Computed values

[optB88-vdW] Al2NP in P-6m2: volume = 20.7 Å³ per atom
[LAK] rock-salt AlAs in Fm-3m: volume = 18.4 Å³ per atom [experimental value: AlAs (F-43m): volume 22.67 Å³/atom (diffraction)]